emplectite (BiCuS₂), ε_[100] = -1.5%, uniaxial | PET-OMAD-S (machine-learned potential) | average volume per atom 21 Å³ per atom; vs experimental value: unstrained BiCuS2 (Pnma): volume = 21.85 Å³/atom (diffraction)